carborundum (I-4, tetragonal) by hybrid DFT (HSE06) → theoretical band gap 1.7 eV [experiment: SiC (α (hexagonal), P63mc): band gap 3.1 eV]
tetraindium tritelluride (Pnnm, orthorhombic), (100) in-plane biaxial strain of -4.5%, no out-of-plane cell relaxation by DFT (PBEsol) (remark: doubtful) → theoretical band gap 0.0 eV [experiment: unstrained In4Te3 (Pnnm): band gap 0.48 eV]